DFT results

[GGA-PBEsol] Cd5S6Zn [P3m1], (0001) biaxial strain, ε = -0.5%: wavenumber of the lowest-lying optical phonon at the Brillouin zone centre (negative if imaginary) = 26.37 1/cm
[GGA-PBE] ordered Cr2MnGe0.75Si0.25 [R-3m]: magnetization M = 0.2 μ_B/atom
[PBE+U] CaMn2PbO6 [Amm2]: lattice parameter a = 3.767 Å, cell length b = 7.529 Å, c-axis length = 8.512 Å
[MACE-MPA-0 (machine-learned potential)] O2PbSeZr [P4/mmm], external pressure of 5 GPa: V/N = 19 Å³ per atom
[GGA-PBEsol] ordered Sn0.25Si0.75O2 [P3]: V/N = 18 Å³ per atom
[GGA-PBEsol] HfSiC2 [R3m], +2% biaxial strain in the (0001) plane: V/N = 13 Å³ per atom
[LDA] CuBr, sheet, on the lattice of CuI: electron affinity χ = 3.4 eV
[GFN1-xTB (tight binding)] W2SSe3 [P-3m1]: V/N = 18 Å³ per atom
[GGA-PBE] CoAuC2 [Amm2]: magnetization M = 0.4 μ_B/atom
[PBE+D4] ClHK6S2 [C2]: m_e* = 0.69 mₑ
[revTPSS] ordered Hg0.5Zn0.5S [R3m], external pressure of 6 GPa: theoretical E_g^dir = 0.622 eV
[GGA-PBEsol] AgScP2O7 [I-4m2], at 2.5 GPa: lattice parameter a = 3.304 Å, c-axis length = 20.63 Å, theoretical density = 4.819 g cm⁻³, mean NN distance = 1.779 Å, average distance from the P site to its 6 nearest neighbors = 1.745 Å
[AM05] O4TaTi [P-42_1m], -2.25% biaxial (001) strain at constant perpendicular cell length: magnetization M = 0.1 μ_B/atom
[SevenNet-l3i5+D3(BJ) (machine-learned potential)] Al5N6Sc [R3]: elastic tensor component C44 = 102.3 GPa, ν_H = 0.284, longitudinal sound velocity v_l (polycrystalline) = 9.604 km s⁻¹, transverse acoustic velocity v_T in polycrystalline form = 5.273 km s⁻¹, θ_D^el = 788.3 K
[GGA-PBE] C2CoN2S2, nanosheet, in-plane uniaxial ε = +6%, ⊥ shortest lattice translation: wavenumber of the lowest-lying optical phonon at the Brillouin zone centre (negative if imaginary) = 61.45 1/cm
[optB88-vdW] MoSe3TeZr [P3m1]: V/N = 25 Å³ per atom
[LDA] Al2GaIn3P6 [P3m1] (remark: without LO-TO splitting): maximum zone-center phonon frequency (no LO-TO splitting) = 455 1/cm
[SevenNet-l3i5 (machine-learned potential)] Ni2Pd [Immm], (010) biaxial strain, ε = -1%: V/N = 12 Å³ per atom
[GGA-PBEsol] weberite-type O7TaY3 [C222_1], ε_[010] = +2%, uniaxial: longest center-to-vertex distance in the Ta coordination polyhedron = 2.029 Å, average transverse strain = -0.510 %
[GGA-PBE] OPb, nanosheet: ionization potential = 4.5 eV
[r²SCAN] GeHfO4 [I4_1md] (remark: without LO-TO splitting): maximum zone-center phonon frequency (no LO-TO splitting) = 846 1/cm
[SCAN] CoCu [Pm-3m]: magnetization M = 0.9 μ_B/atom
[HSE06+D4] In2GaN3 [Cm]: theoretical E_g^dir = 1.058 eV
[GFN1-xTB (tight binding)] ZrMoS4 [P-6m2], -1.6% biaxial strain in the (0001) plane (remark: doubtful: it relaxed to a cell whose proportions differ from the given one's by over 8%): E(ε) − E(0) = 5.607 meV per atom, ⟨σ_∥⟩ (tension positive) = -2.980 GPa
[MACE-MPA-0 (machine-learned potential)] KCo2Hg9 [P6/mmm]: ΔH_f = 0.1 eV per atom
[r²SCAN] Al2Co5Cu [P3m1]: magnetization M = 1.0 μ_B/atom
[SevenNet-l3i5 (machine-learned potential)] rock-salt RbI [Fm-3m]: V/N = 53 Å³ per atom; vs observed: volume = 49.47 Å³/atom (diffraction)
[AM05] Co2PdPt3Si3 [Amm2] (remark: doubtful: it includes the strain energy of another functional's geometry): ΔH_f = -0.5 eV per atom
[GGA-PBE] MgZn5O6 [Cm], +1.6% biaxial strain in the (001) plane: longest center-to-vertex distance in the O coordination polyhedron = 2.028 Å, ε_⊥ (normal to the (001) plane) = -1.788 %
[GGA-PBEsol] stannite Cu2CdSiTe4 [I-42m]: V/N = 27 Å³ per atom
[GW (G0W0@PBEsol)] ordered Ge0.25Si0.75C [P3m1], (0001) biaxial strain, ε = +0.75%: theoretical energy gap = 2.8 eV
[RPBE] B2 MgY, initial space group: Pmma: DOS within ~0.4 eV of E_F = 1.067 states/eV per atom, Voigt–Reuss–Hill shear modulus = 23.13 GPa, isotropic Young's modulus in the Voigt–Reuss–Hill (VRH) scheme = 58.06 GPa, total energy with respect to the CsCl structure type = 0.31 meV per atom, ν_H = 0.255, longitudinal sound velocity v_l (polycrystalline) = 4.619 km s⁻¹; vs observed: shear modulus = 26.8 GPa (Voigt average from measured stiffnesses)